With DD-r²SCANH with spin-orbit coupling, we obtain for Pb2TlF7 (#12) a theoretical energy band gap of 5.74 eV. Calculations on orthorhombic potassium magnesium chloride with DD-r²SCANH yield a theoretical energy band gap of 8.65 eV. In the lab, In2HgTe4 (I-4) shows a band gap of 0.86 eV. With HSE06, we obtain for defect chalcopyrite In2HgTe4 (#82) a theoretical energy band gap of 1.30 eV. With HSE06, we obtain for gamma-SnF2 (P41212) a theoretical energy band gap of 4.21 eV. With r2SCAN, we obtain for Ir2OsNi (#139) a theoretical energy band gap of 0.00 eV. With r2SCAN, we obtain for magnesium orthotellurate (#146) a theoretical energy band gap of 3.94 eV. With r2SCAN, we obtain for ZnPr3PO4 (#166) (remark: 4f levels left out) a theoretical energy band gap of 1.56 eV. Calculations on Hg3PCl3 (#166) with r²SCAN+rVV10 yield a theoretical energy band gap of 2.03 eV. Calculations on HfCu4Te4 (#215) with r²SCAN+rVV10 yield a theoretical energy band gap of 1.50 eV. Calculations on scheelite-type KTcO4 (I41/a) with r2SCAN yield a theoretical energy band gap of 3.72 eV. Calculations on Be3ZnPo2Te2 (Pm) with HSE06 yield a theoretical energy band gap of 2.11 eV. Experimentally, ZnV2O6 (C2/m) has a band gap of 2.09 eV (powder, diffuse reflectance). Calculations on brannerite-type ZnV2O6 (C2/m) with r²SCAN+rVV10 yield a theoretical energy band gap of 2.49 eV. Calculations on LiSbO3 (Fddd) with HSE06 yield a theoretical energy band gap of 4.64 eV. Calculations on PtRb2Br4 (#123) with HSE06 yield a theoretical energy band gap of 2.92 eV. With r2SCAN, we obtain for PbMgC2O6 (#148) a theoretical energy band gap of 4.80 eV. Calculations on Pd2MgLa (#225) with r2SCAN yield a theoretical energy band gap of 0.00 eV. Measurements on CaSnN2 (R-3m) find a band gap of 2.3 eV (UV-vis diffuse reflectance). Calculations on CaSnN2 (R-3m) with DD-RSH-CAM with spin-orbit coupling yield a theoretical energy band gap of 2.88 eV. Measurements on Cu3Pt (Pm-3m) find a band gap of 0 eV (ordered L1_2, metallic, no gap). With r2SCAN, we obtain for Cu3Pt (#221) a theoretical energy band gap of 0.00 eV. In experiments on Ga2Te2Se (defect zincblende, vacancies without long-range order, F-43m), the band gap is 1.27 eV (optical transmission and reflectance). With HSE06+D3, we obtain for Ga2Te2Se (#44) a theoretical energy band gap of 1.74 eV. Calculations on CuErBaSe3 (#63) with r2SCAN (remark: 4f levels left out) yield a theoretical energy band gap of 1.22 eV. Calculations on Sr2AlNbO6 (Fm-3m) with DD-r²SCANH with spin-orbit coupling yield a theoretical energy band gap of 5.45 eV. In the lab, ZnY (Pm-3m) shows a band gap of 0 eV (a metal, no gap). Calculations on B2 ZnY with r2SCAN yield a theoretical energy band gap of 0.00 eV. Calculations on Zn2K6O5 (#12) with HSE06 yield a theoretical energy band gap of 2.94 eV. With HSE06, we obtain for LaTlS2 (#166) a theoretical energy band gap of 2.61 eV.